[DFT-LDA] CoCuSi2 in Pmn21, No. 31, (1 0 0) slab, 12.0 Å slab (remark: doubtful: it includes the strain energy of another functional's geometry): surface energy γ = 2.03 J/m2
[DFT-LDA] MoS3SeW in P3m1, No. 156: calculated widest DOS gap near the Fermi level EF = 0.643 eV, calculated HOMO-LUMO gap = 0.643 eV
[DFT (PBEsol)] CoNiSi2 in P21, No. 4, (1 0 0) slab, 4.4 Å slab: average DOS within approximately ±0.2 eV of the Fermi level = 0.577 states/eV per atom
[DFT (PBEsol)] Br2Cu3O4Sr2 in I4/mmm, No. 139 (remark: doubtful): average DOS within approximately ±0.4 eV of the Fermi level = 0.307 states/eV per atom, highest spin moment of any atom = 0.001 Bohr magnetons, spin polarisation near the Fermi level = 9.89 %
[MACE-MPA-0+D3(BJ) (machine-learned potential)] cubic spinel trigermanium tetranitride, O on the N site (O_N), sublattice concentration 1/16: substitution energy E_sub = -1.70 eV
[DFT-LDA] CN3Ta2W2 in Cmm2, No. 35, neutral missing N atom (v_N) (next to 4 Ta and 2 W), 32-site supercell: mean radial displacement of the defect's first coordination shell (positive outward) = -0.001 Å, largest displacement magnitude among host-lattice atoms = 0.051 Å
[PET-OMAD-S (machine-learned potential)] PPbSeY in P4/mmm, No. 123, (1 1 0) slab, 8.9 Å slab: surface energy γ = 0.43 J/m2
[DFT (PBEsol)] TiPtSe3Te, I substituting for Te in a sheet, 1 in 6: substitution energy E_sub = -0.22 eV
[DFT (PBEsol)] AsCo2I in P-6m2, No. 187, (11-20) slab, 9.0 Å slab: average DOS within approximately ±0.2 eV of the Fermi level = 1.037 states/eV per atom
[DFT (PBE)] BS3Sc in R-3c, No. 167: C33 = 81.63 GPa, C44 = 32.70 GPa, maximum zone-centre phonon frequency ω_max of the modelled cell = 809.4 1/cm, νH = 0.301, polycrystalline longitudinal sound velocity = 6.664 km/s, isotropic aggregate VS = 3.554 km/s
[DFT (PBEsol)] stannite copper zinc tin sulphide: lattice parameter a = 5.378 Å, length of lattice vector c = 10.75 Å [observed: a = 5.427, c = 10.848 Å (kesterite, powder, X-ray diffraction)]
[r2SCAN meta-GGA] Bi2GaS6Sb, sheet (remark: doubtful: it includes the strain energy of another functional's geometry): ΔE_mix vs. isostructural 2D BiSbS3 and 2D BiGaS3 = 24.48 meV per atom
[r2SCAN+D4] Ag2LaMg in Fm-3m, No. 225, (1 1 0) slab, 5.0 Å slab (remark: doubtful: it includes the strain energy of another functional's geometry): surface energy γ = 0.88 J/m2
[PET-OMat-S (machine-learned potential)] Al3GaSr in I-4m2, No. 119: E_f = -0.27 eV per atom
[r2SCAN meta-GGA] AlAs2In2N in Imm2, No. 44, neutral missing N atom (v_N), supercell size: 30 atoms, reference: pure elements: defect formation energy = 0.67 eV
[rev-vdW-DF2] TiGeSi in Fdd2, (010) surface, 8.6 Å film (remark: doubtful: it includes the strain energy of another functional's geometry): surface energy γ = 1.91 J/m2
[PET-MAD-S 1.6+D3(BJ) (machine-learned potential)] MgCd3SSeTe2 in Pmm2: compression modulus = 46 GPa
[HSE06@PBE] InAlSb2 in P3m1, (11-20) surface, 11.2 Å film: E_vac − E_VBM = 5.04 eV
[DFT (PBEsol)] ordered Hf0.5Ti0.5O2 in P21/m, No. 11, (0 1 0) slab, 5.5 Å slab: EA = 3.92 eV
[r2SCAN meta-GGA] γ-phosphorus(V) nitride in Imm2, No. 44, (1 0 0) slab, 3.9 Å slab: EA = 4.99 eV
[HSE06@PBE] AlAsInP in P3m1, No. 156, (11-20) slab, 6.1 Å slab: EA = 4.25 eV
[HSE03] F3HTl4, sheet: calculated bandgap energy = 2.44 eV
[rVV10] CuO2Sn in P4mm, No. 99, sheet, 2-layer stack (remark: doubtful): work function Φ = 5.00 eV
[r2SCAN meta-GGA] ordered BeSe0.75S0.25 in P-43m, No. 215: static relative permittivity = 7.4
[r2SCAN+D4] brucite MgH2O2 in P-3m1, sheet, 1 layer: EA = 0.74 eV
[DFT (PBEsol)] PbSb2O6-type strontium metaantimonate, (10-11) slab, 7.0 Å slab: EA = 4.39 eV
[DFT-LDA] PbSe (lead monoselenide) in Cmcm, No. 63: calculated widest DOS gap near the Fermi level EF = 0.677 eV, calculated HOMO-LUMO gap = 0.677 eV [observed: PbSe (phase not stated): band gap 0.27 eV (bulk)]
[HSE06@PBE] alpha-cristobalite silicon(IV) oxide in P41212, No. 92, (0 0 1) slab, 7.0 Å slab: calculated bandgap energy = 5.50 eV [observed: bulk SiO2 (hexagonal, P3121): band gap 8.9 eV (direct)]
[DFT-LDA] BaZrO3 (barium zirconium oxide) in I4/mcm, No. 140, neutral interstitial H atom (H_i), 30-site supercell: calculated widest DOS gap near the Fermi level EF = 3.089 eV, calculated HOMO-LUMO gap = 0.000 eV [observed: BaZrO3 (Pm-3m): optical gap 4.76 eV (assuming an indirect gap, at an unstated temperature, from a Tauc plot of transmission, on a single crystal)]
[DFT (PBEsol)] ZrS2 (zirconium disulphide) in Pca21, No. 29, (1 0 0) slab, 9.6 Å slab: EA = 3.06 eV
[r2SCAN+D3(BJ)] CsCl-type cerium monotelluride: magnetic moment per atom = 0.92 μB per atom
[SevenNet-l3i5+D3(BJ) (machine-learned potential)] Al2O3 (aluminum(III) oxide) in R-3, No. 148, neutral missing Al atom (v_Al) (site 2 of 3), 40-atom host supercell, Al-rich regime: defect formation energy = 12.18 eV